compound  space group  system  experiment  method  remark  result
MoO$_{3}$-II  No. 11  -  MoO3 (α, orthorhombic): band gap = 3.0 eV (bulk, approximate value)  rVV10  -  theoretical widest gap near the Fermi level 1.856 eV; theoretical gap between filled and empty levels 1.856 eV
anhydrite (CaSO$_{4}$)  No. 63  -  a = 6.998, b = 6.245, c = 7.006 Å (diffraction, on the paper's own axes)  r²SCAN  -  lattice constant a 7.006 Å; lattice constant b 6.204 Å; lattice constant c 7.012 Å
SnPtS$_{4}$  -  two-dimensional (2D) nanosheet  -  GGA-PBE  -  electron affinity 4.9 eV
AuCuSnBi  No. 156  -  -  r²SCAN  doubtful: it includes the strain energy of another functional's geometry  formation energy 0.0 eV per atom
(100) TiSnO$_{4}$ surface  No. 31  7.7 Å thick  -  GGA-PBEsol  -  theoretical band gap 1.5 eV
(10-10) In$_{5}$GaP$_{6}$ surface  No. 157  12.5 Å thick  -  HSE06@PBE  -  ionization potential 5.6 eV
CoCu  C2/m  (100) surface, 8.2 Å film  -  GGA-PBE  -  density of states within about 0.2 eV of the Fermi level 0.954 states/eV per atom; spin polarisation near the Fermi level -59.80 %; largest spin moment on one atom 1.709 μB
(11-20) 9R-ZnS surface  -  7.6 Å thick  ZnS (phase not stated): electron affinity = 3.9 eV (300 K)  HSE  -  electron affinity 3.0 eV